Calculated properties

Co (#225)
functional: PBE
magnetic moment per atom: 1.65 μB/atom
measured: saturation moment per atom = 1.7 μB (fcc, approximate value)

rock-salt ScN (#225)
functional: LDA
Voigt-Reuss-Hill Poisson ratio ν_VRH: 0.190
longitudinal sound speed in the polycrystalline material: 10.00 km/s
shear sound speed (polycrystalline): 6.185 km/s
θD^el: 916.6 K
measured: Debye temperature = 721 K

Hf2SnS3Se3, freestanding sheet, strained -1.5% along both in-plane axes
functional: HSE06@PBE
calculated energy band gap: 1.23 eV

SnReSe4 (#164), at 2 GPa
functional: LDA
N(E) within ~0.2 eV of EF: 0.546 states/eV per atom
spin polarization ratio near the Fermi energy: 34.98 %
highest spin magnetic moment among all atomic sites: 0.667 μ_B

Ag (Fm-3m)
functional: LDA
volume: 16.2 A^3/atom
measured: volume = 16.87 Å³/atom (diffraction)

Cu2Mn2AsSb (#99), +2.4% strain along [001], no Poisson relaxation
functional: PBEsol
remark: not the ground state
magnetic moment per atom: 1.20 μB/atom

TiOS (#65)
functional: PBE
volume: 14.5 A^3/atom

SnMgS2 (#107)
functional: PBE+D3(BJ)
wavenumber of the lowest-lying optical phonon at the Brillouin zone centre (negative if imaginary): 50.77 1/cm
ε∞ (isotropic average): 11.67
orientationally averaged refractive index in the long-wavelength limit: 3.417

Sr2TiMnO6 (#225)
functional: r2SCAN
magnetic moment per atom: 0.30 μB/atom

TiWCB (#160)
functional: PBEsol
N(E) within ~0.2 eV of EF: 0.372 states/eV per atom
⟨vF⟩: 4.502 10⁵ m/s

GaAlAsSb (#160)
functional: PET-OMAD-S (machine-learned potential)
elastic stiffness constant C44: 28.13 GPa

Hg6S5Te (#156)
functional: revPBE
volume: 29.3 A^3/atom